Simulation summary

Within HSE06@PBE, BaSrF2I2 [P2_1/m] is found to have a computed largest gap near EF of 5.069 eV and a computed ε(lowest unoccupied) − ε(highest occupied) of 5.069 eV.
Within HSEsol, BaSr2Ti2SnO9 [P3m1] is found to have a computed largest gap near EF of 3.944 eV and a computed ε(lowest unoccupied) − ε(highest occupied) of 3.944 eV.
Within DFT-r2SCAN, neutral V_Se in a sheet of WSeTe (simulation box of 36 atoms) is found to have a computed largest gap near EF of 1.168 eV and a computed ε(lowest unoccupied) − ε(highest occupied) of 1.168 eV.
Within GFN1-xTB (tight binding), ZrSi5C6 [R3] is found to have a computed largest gap near EF of 1.346 eV and a computed ε(lowest unoccupied) − ε(highest occupied) of 1.346 eV.
Within DFT-PBEsol, neutral Mg_Zn in Mg4ZnO5 [R-3m] (simulation box of 40 atoms) is found to have a computed largest gap near EF of 3.572 eV and a computed ε(lowest unoccupied) − ε(highest occupied) of 3.572 eV.
NaLiSbNbO6 [R3] was studied in PBE0, where its computed largest gap near EF equals 4.881 eV and its computed ε(lowest unoccupied) − ε(highest occupied) equals 4.881 eV.
Within HSE06@PBE, O_Ge (next to 3 Ge and 1 Si) in Si6Ge5Sn [P1] (site fraction 1/10) is found to have a computed largest gap near EF of 0.657 eV and a computed ε(lowest unoccupied) − ε(highest occupied) of 0.657 eV.
Within DFT-HSE06, C_N (next to 5 Sc and 1 Y) in YSc2N3 [I4/mmm] (site fraction 1/15) (remark: doubtful: the run may have ended in a false, metastable or unconverged electronic or spin state) is found to have a computed largest gap near EF of 0.543 eV, a computed ε(lowest unoccupied) − ε(highest occupied) of 0.000 eV, a total magnetization of the cell of 0.250 μB and a maximum local spin moment of 0.092 μB.
SnGe5N8 [Pm] was studied in HSE06@PBE, where its computed largest gap near EF equals 2.987 eV and its computed ε(lowest unoccupied) − ε(highest occupied) equals 2.987 eV.
Within DFT-PBE, Ba2ZrHfO6 [P4/mmm] is found to have a computed largest gap near EF of 3.261 eV and a computed ε(lowest unoccupied) − ε(highest occupied) of 3.261 eV.
V substituting for W in 2H-WSe2 [P63/mmc] (under -0.5% of biaxial strain in the (0001) plane, 25% V) was studied in DFT-HSE06 (remark: doubtful), where its computed largest gap near EF equals 0.427 eV. As measured, undoped WSe2 (P63/mmc) has a band gap of 1.2 eV (indirect).
Within HSE06@PBE, BaSe3 [P-421m] is found to have a computed largest gap near EF of 1.821 eV and a computed ε(lowest unoccupied) − ε(highest occupied) of 1.821 eV. In the lab, it shows a band gap of 1.6 eV (powder, optical absorption edge).
A neutral Ge vacancy in GeC3 [P-4m2] (32-atom cell) was studied in DFT-r2SCAN, where its computed largest gap near EF equals 1.586 eV and its computed ε(lowest unoccupied) − ε(highest occupied) equals 1.586 eV.
Within RPBE, neutral Rb_i in RbNbO3 [P4mm] (simulation box of 30 atoms) is found to have a computed largest gap near EF of 1.963 eV and a computed ε(lowest unoccupied) − ε(highest occupied) of 0.000 eV.
SiGe [Cm] was studied in DFT-HSE06, where its computed largest gap near EF equals 1.105 eV and its computed ε(lowest unoccupied) − ε(highest occupied) equals 1.105 eV. In experiments on Si0.5Ge0.5 (alloy, amorphous), the optical gap is 1.45 eV (film, hydrogenated a-Si,Ge:H, about 50 at.% Ge, glow discharge, Tauc plot).
Cl_Se (site 1 of 2) in Ge4SSe2Te [R3m] (site fraction 1/8) was studied in vdW-DF2, where its computed largest gap near EF equals 0.660 eV and its computed ε(lowest unoccupied) − ε(highest occupied) equals 0.000 eV.